First-principles data

| Crystal | Symmetry | Functional | Remark | Result | experimental value |
|---|---|---|---|---|---|
| vertical ZnPS$_{3}$/molybdenum disulfide heterostructure of monolayers | - | r2SCAN+rVV10 with HSE06 band edges | - | electron barrier from the lower sheet into the upper 0.797 eV | - |
| Si0.6875Ge0.3125/Si on Si(001) | - | HSE06 with spin–orbit coupling | - | electron barrier from the first layer into the second -0.0993 eV; hole barrier from the first layer into the second 0.326 eV; computed first layer's gap 0.896 eV; computed second layer's gap 1.12 eV | - |
| Ca$_{4}$Pb$_{3}$Sn | P4/mmm, tetragonal | DFT-PBEsol | - | bulk modulus 40 GPa | - |
| Pmmn ruthenium diboride (110) deposited on I4/mmm barium orthostannate (001) | - | r2SCAN+rVV10 | - | shortest distance across 1.34 Å; interface dipole 3.29 eV | - |
| I4/mmm In(101) on P-43m Cu3TaSe4(110) | - | r2SCAN+rVV10 | - | shortest distance across 2.65 Å; interface dipole 0.149 eV | - |
| MgHf2Ti2Hg4B4 | P-3m1 | DFT-PBEsol | - | bulk modulus 126 GPa | - |
| R$\bar{3}$m thallium bismuth sulfide (0001) deposited on R$\bar{3}$m TlErS$_{2}$(0001) | - | r2SCAN+rVV10 | - | work of separation 0.667 J/m²; shortest distance across 3.16 Å; interface dipole 0.207 eV | - |
| cobalt aluminide (110) on a Ti-terminated Ti$_{2}$AlC(0001) substrate | - | r2SCAN+rVV10 | - | work of separation 4.74 J/m²; work of adhesion (at most twice the metal's surface energy) 4.74 J/m²; contact angle 39.4 degrees; spacing 2.28 Å | - |
| B$_{6}$OsTi$_{5}$W | C2/m, monoclinic | DFT (r2SCAN) | - | volume 10.6 Å³/atom | - |
| B33 HfNi | Cmcm | DFT (r2SCAN) | - | formation energy -0.51 eV/atom | formation enthalpy = -0.501 eV per atom (by direct synthesis calorimetry) |
| R$\bar{3}$m strontium orthovanadate (0001) contacted by Fm$\bar{3}$m silver(111) | - | r2SCAN+rVV10 with HSE06 band edges | this method failed a lab check: a barrier's change between two metals on one substrate | electron barrier 2.47 eV; hole barrier 2.76 eV | - |
| Pca21 HfO2(110) on P3121 GeO2(10-11), fit 2 | - | r2SCAN+rVV10 with HSE06 band edges | - | valence offset (film less substrate) 0.948 eV; conduction offset (film less substrate) 1.56 eV | - |
| Fm$\bar{3}$m sodium chloride (100) contacted by Pm$\bar{3}$m SrHg(100) | - | r2SCAN+rVV10 with HSE06 band edges | this method failed a lab check: a barrier's change between two metals on one substrate | electron barrier 0.714 eV; hole barrier 5.97 eV | - |
| P4$_{2}$/mnm zinc antimonate (100) deposited on P4$_{2}$/mnm magnesium antimonate (100) | - | r2SCAN+rVV10 | - | work of separation 3.27 J/m²; shortest distance across 1.99 Å; interface dipole -0.0622 eV | - |
| junction between InAs$_{0.3125}$P$_{0.6875}$ and In$_{0.375}$Al$_{0.625}$As on a (001) InP substrate | - | HSE06 with spin–orbit coupling | - | electron barrier from the first layer into the second 0.553 eV; hole barrier from the first layer into the second 0.0379 eV; computed first layer's gap 1.02 eV; computed second layer's gap 1.61 eV | - |
| In0.75Ga0.25As/In0.125Al0.875As0.5Sb0.5 on In0.75Al0.25As(001) | - | HSE06 with spin–orbit coupling | - | electron barrier from the first layer into the second 1.15 eV; hole barrier from the first layer into the second -0.00347 eV; computed first layer's gap 0.415 eV; computed second layer's gap 1.56 eV | - |
| P$\bar{3}$m1 tin diselenide (0001)/P$\bar{3}$m1 zirconium diselenide (0001) interface | - | r2SCAN+rVV10 with HSE06 band edges | - | valence offset (film less substrate) -0.511 eV; conduction offset (film less substrate) -0.0874 eV | - |
| I4$_{1}$/amd titanium dioxide (101) deposited on Cmc2$_{1}$ potassium trisulfide (100) | - | r2SCAN+rVV10 | - | work of separation 0.619 J/m²; shortest distance across 2.45 Å; interface dipole -0.120 eV | - |
| vanadium disulfide/1L tungsten disulfide contact | - | r2SCAN+rVV10 with HSE06 band edges | this method failed a lab check: a barrier's change between two contacts, against spectra | electron barrier 1.61 eV; hole barrier 0.459 eV | - |
| R$\bar{3}$m cadmium chloride (0001) deposited on P$\bar{3}$m1 GST(0001), coincidence cell 2 | - | r2SCAN+rVV10 | - | work of separation 0.193 J/m²; shortest distance across 3.61 Å; interface dipole -0.0139 eV | - |
| Fm$\bar{3}$m zirconium nitride (100) deposited on Fm$\bar{3}$m barium sulfide (100), coincidence cell 2 | - | r2SCAN+rVV10 | - | shortest distance across 2.91 Å; interface dipole 0.189 eV | - |
| Fm-3m CaF2(110) on F-43m AlP(110) | - | r2SCAN+rVV10 | - | work of separation 1.26 J/m²; shortest distance across 1.82 Å; interface dipole -3.14 eV | - |
| Cmcm TiSi2(021) on F-43m BN(110) | - | r2SCAN+rVV10 | - | shortest distance across 1.78 Å; interface dipole -0.0726 eV | - |
| F-43m CdTe(100) on I41/amd Mg2NF(001) | - | r2SCAN+rVV10 | - | work of separation 0.613 J/m²; shortest distance across 2.28 Å; interface dipole 1.18 eV | - |